Mg3Y3PtCuZn (P3), neutral vacant magnesium site, 27-site supercell, all Δμ = 0 relative to the elemental phases by PBEsol -> formation energy 1.7 eV
FeCo2Ni (P4mm) by PET-OMat-S (machine-learned potential) -> softest optical mode frequency at q = 0 (negative if unstable) 134.7 1/cm
(110)-oriented CaPtPdIn surface (F-43m), 7.1 Å thin film by rev-vdW-DF2 -> N(E) within ~0.2 eV of E_F 0.441 states/eV per atom
(001)-oriented B-ditantalum pentoxide surface, 8.0 Å thin film by PBEsol -> theoretical smallest valence-to-conduction band gap at the same k-point 3.001 eV; vs expt.: bulk Ta2O5 (Amm2): band gap = 4.0 eV (powder, diffuse reflectance)
(11-20)-oriented V4GeSiN2 surface (P-6m2), 7.3 Å thin film by LDA -> electron work function 4.4 eV
Y3PtZn3Si2 (P-62m) by r2SCAN+D3(BJ)-ATM -> theoretical bandgap 0.0 eV
Sc6Ru5Ge (Immm) by SevenNet-0 (machine-learned potential) -> softest optical mode frequency at q = 0 (negative if unstable) 60.76 1/cm
MgAl2Se4 (R-3m) by rVV10 -> formation energy from the elements -1.0 eV/atom
(10-10)-oriented TiNb2Mo4Al surface (R-3m), 6.5 Å thin film by HSE06 -> theoretical bandgap 0.0 eV
Li2NbOsO6 (R-3) by r2SCAN (remark: not the ground state) -> N(E) within ~0.4 eV of E_F 0.150 states/eV per atom, spin polarization near E_F 71.55 %, maximum local spin moment 1.332 Bohr magnetons
Ir5Ge7 (I4mm), neutral vacant germanium site (site 2 of 3), Ge-rich case, periodic cell with 36 atoms by HSE06 (remark: doubtful: it includes the strain energy of another functional's geometry) -> formation energy 2.4 eV
HfZrS3Te (P2/m), neutral vacant hafnium site (12-fold site), supercell of 24 atoms by HSE06+D3(BJ) -> theoretical energy separation between the highest filled and lowest empty states 0.000 eV
MnNi3S4 (P-43m), substitutional selenium impurity at the sulfur site, 1 out of 16 by MS-PBEl -> N(E) within ~0.4 eV of E_F 0.573 states/eV per atom
(110)-oriented gallium orthovanadate surface (Cmcm), 13.8 Å thin film by HSE06 -> ionization potential (IP) 5.0 eV
Sc2Hf2N3 (C2/m) by MACE-MPA-0 (machine-learned potential) -> formation energy from the elements -1.7 eV/atom
La5Ag4Al (P4/mmm) by r2SCAN+SOC -> N(E) within ~0.2 eV of E_F 0.828 states/eV per atom
Cs2Li2HfSe4 (C222), Sr substituting for Cs, 1 in 8 by r2SCAN+D3(BJ) (remark: doubtful: it includes the strain energy of another functional's geometry) -> ΔE_sub 1.2 eV
BGe5N8 (P1), two widely spaced dopants by PBEsol+D3 (remark: doubtful: the moment doesn't fit the electron count, so bands are partly filled on this k-mesh) -> net magnetic moment of the simulation cell (spin only) 1.5 Bohr magnetons, maximum local spin moment 0.463 Bohr magnetons
NiSe (R-3m), Cu substituting for Ni, 1 in 14 by r2SCAN+D3(BJ) -> N(E) within ~0.4 eV of E_F 0.733 states/eV per atom
CuSbTe (Pnma), Zn substituting for Cu, 1 in 8 by r2SCAN -> ΔE_sub 0.0 eV
(0001)-oriented Pd3AuSb8 surface (R-3), 7.5 Å thin film by r2SCAN+SOC (remark: doubtful: it includes the strain energy of another functional's geometry) -> γ_surf 0.9 J/m2
Sc4Sb2AsTe (P2/m), substitutional bismuth impurity at the arsenic site, 1 out of 4 by HSE12s -> N(E) within ~0.4 eV of E_F 0.269 states/eV per atom
tetragonal triuranium silicide by MACE-MPA-0 (machine-learned potential) -> cell volume per atom 19 Å³ per atom; vs expt.: volume = 19.77 Å³/atom (diffraction)
Pb4CdS3Se2 (R3m), (11-20) surface, 6.2 Å film by HSE06 (remark: doubtful: the cell's symmetry or starting geometry may have kept it from a lower structure) -> theoretical bandgap 1.2 eV
Y2FeNiGe4 (Amm2) by HSE06 -> N(E) within ~0.2 eV of E_F 0.396 states/eV per atom
Ba2PdPH (P2_1/m) by PET-OMAD-S (machine-learned potential) -> formation energy from the elements -0.8 eV/atom
TlCu2InCl6 (R-3), substitutional lead impurity at the indium site, 1 out of 4 by PBEsol -> net magnetic moment of the simulation cell (spin only) 1 Bohr magnetons, maximum local spin moment 0.091 Bohr magnetons
(100)-oriented Ag7Cu2 surface (P-1), 4.8 Å thin film by HISS -> theoretical bandgap 0.0 eV
V2Se3 (Cm), Mn substituting for V (site 2 of 3), 1 in 12 by r2SCAN -> net magnetic moment of the simulation cell (spin only) 26 Bohr magnetons, maximum local spin moment 4.368 Bohr magnetons
Cd4HgSeTe4 (Cm), neutral mercury-on-cadmium antisite (next to 4 Te), 30-site supercell, all Δμ = 0 relative to the elemental phases by LDA (remark: doubtful: it includes the strain energy of another functional's geometry) -> formation energy 0.5 eV
neptunium monotelluride (Fm-3m), substitutional zirconium impurity at the neptunium site, 1 out of 16 by PBEsol -> unit-cell edge length a 6.079 Å, average of the 6 shortest interatomic distances from the doping site 2.985 Å, per-atom volume change ΔV/V_0 -0.989 %
YSc7 (Fm-3m), neutral oxygen interstitial defect, supercell of 32 atoms by r2SCAN -> maximum atomic displacement in the host lattice 0.107 Å